Simulation summary

DFT (PBE) gives Mo (Im-3m) a volume of 15.8 Å³/atom. Measurements on it find a volume of 15.57 Å³/atom (diffraction).

DFT (PBE) predicts that a (10-10)-oriented surface of trigonal ScInGa2O6 (#164) (t_film = 11.5 Å) has an electron affinity of 4.53 eV.

DFT (PBE) predicts that the point defect v_Pb[0] in galena (PbS) (32-atom host supercell) has a mean outward shift of the defect site's first shell of neighbours of 0.071 Å and a largest shift of a host atom of 0.078 Å.

DFT (PBE) predicts that the (010) surface of PtPd2Hg (C2/m) (4.4 Å film) has a work function of 4.79 eV.

rSCAN gives the point defect P_O in tetragonal RbTlO (#129) (1 in every 8 substituted) (remark: doubtful) a net spin moment of the cell of 1 μB.

DFT (PBE) gives a (11-20)-oriented surface of trigonal Pb3C2Ge (#156) (t_film = 4.0 Å) an ionization potential of 4.64 eV.

PBE0@PBE gives a (11-20)-oriented surface of WZ AlAs (t_film = 4.0 Å) a theoretical band gap of 3.44 eV. Measurements on bulk AlAs (F-43m) find a band gap of 2.16 eV.

DFT (PBEsol) predicts that a (110)-oriented surface of monoclinic NiCuSe2S2 (#10) (t_film = 5.8 Å) has a work function of 5.10 eV.